First-principles data

| Formula | Symmetry | observed | Method | Remark | Result |
|---|---|---|---|---|---|
| pyrochlore yttrium dititanate | - | a = 10.09 Å (pyrochlore, X-ray diffraction) | r2SCANh | - | lattice constant a 10.070 Å |
| TlCuSe2 | I-42d | a = 5.83, c = 11.6 Å (chalcopyrite, 298 K) | optB88-vdW | - | lattice constant a 5.957 Å; lattice constant c 11.998 Å |
| CeSn3 | Pm-3m | a = 4.722 Å (ordered Cu3Au type) | BLYP | - | lattice constant a 4.873 Å |
| CoBr2 | P-3m1 | a = 3.728 Å (CdI2 type) | optB88-vdW | - | lattice constant a 3.730 Å; lattice constant c 6.014 Å |
| CuH | P63mc | a = 2.893, c = 4.614 Å (wurtzite) | PBE0 | - | lattice constant a 2.864 Å; lattice constant c 4.563 Å |
| Ba3Er2P4S16 | Pbcn | a = 19.078, b = 10.241, c = 12.568 Å (293 K, diffraction, on the paper's own axes) | BLYP | - | lattice constant a 19.958 Å; lattice constant b 10.662 Å; lattice constant c 13.024 Å |
| chromium sesquioxide | R-3c | a = 4.96, c = 13.59 Å (corundum) | vdW-DF2 | - | lattice constant a 5.051 Å; lattice constant c 13.976 Å |
| alpha-yttrium trialuminide | - | a = 6.276, c = 4.582 Å (Ni3Sn type, single crystal, X-ray diffraction) | r2SCAN+rVV10 | - | lattice constant a 6.267 Å; lattice constant c 4.585 Å |
| AlB2-type scandium diboride | - | a = 3.15, c = 3.504 Å (single crystal, 213 K, single-crystal X-ray diffraction) | BEEF-vdW | - | lattice constant a 3.139 Å; lattice constant c 3.520 Å |
| Ag7PbP3S12 | P21/c | - | vdW-DF3-opt2 | - | lattice constant a 10.796 Å; lattice constant b 9.770 Å; lattice constant c 21.193 Å; cell angle β 118.96 degrees |
| α-bismuth orthotantalate | - | a = 5.638, b = 11.773, c = 4.961 Å (diffraction, on the paper's own axes) | r2SCAN+D3 | - | lattice constant a 5.639 Å; lattice constant b 11.750 Å; lattice constant c 4.963 Å |
| europium oxysulfate | C2/c | - | r2SCAN meta-GGA | - | lattice constant a 13.848 Å; lattice constant b 4.180 Å; lattice constant c 8.112 Å; cell angle β 107.45 degrees |
| Mg2Pb | Fm-3m | a = 6.81 Å (anti-fluorite, 298 K) | DFT (PBE) | - | lattice constant a 6.922 Å |
| thallium bismuth ditelluride | R-3m | a = 4.526, c = 23.116 Å (CsCl2I type) | RPBE | - | lattice constant a 4.644 Å; lattice constant c 24.647 Å |
| YAu3 | Pmmn | - | DFT (PBEsol) | - | lattice constant a 4.968 Å; lattice constant b 6.054 Å; lattice constant c 5.090 Å |
| demicheleite-(Cl) (bismuth thiochloride) | Pnma | a = 7.75, b = 3.994, c = 9.976 Å (powder X-ray diffraction, on the paper's own axes) | revPBE | it relaxed far from the starting structure | lattice constant a 8.200 Å; lattice constant b 4.077 Å; lattice constant c 13.189 Å |
| SmBiW2O9 | Pnma | a = 32.38, b = 5.664, c = 3.996 Å (293 K, diffraction, on the paper's own axes) | revPBE+D3 | - | lattice constant a 32.584 Å; lattice constant b 5.693 Å; lattice constant c 4.016 Å |
| Sr2Si5N8 | Pmn21 | - | vdW-DF-cx | - | lattice constant a 5.716 Å; lattice constant b 6.834 Å; lattice constant c 9.357 Å |
| ZB indium monophosphide | - | a = 5.869 Å (zincblende, table headed low temperature) | PBE+D3 | - | lattice constant a 5.893 Å |
| sodium indate | R-3m | a = 3.235 Å (rhombohedral delafossite, hexagonal setting) | rev-vdW-DF2 | - | lattice constant a 3.261 Å; lattice constant c 16.404 Å |
| Heusler Pd2ZrIn | - | a = 6.553 Å (polycrystal, powder X-ray diffraction) | HSE06+D3 | - | lattice constant a 6.469 Å |
| hcp yttrium | - | a = 3.65, c = 5.73 Å (293 K) | BLYP | - | lattice constant a 3.691 Å; lattice constant c 5.717 Å |
| spinel Yb2CdS4 | - | a = 11.068 Å (spinel) | optB86b-vdW | - | lattice constant a 11.101 Å |
| anti-NiAs-type chromium(I) hydride | - | a = 2.719, c = 4.433 Å (powder, 8 K, neutron diffraction) | vdW-DF-cx | - | lattice constant a 2.650 Å; lattice constant c 4.307 Å |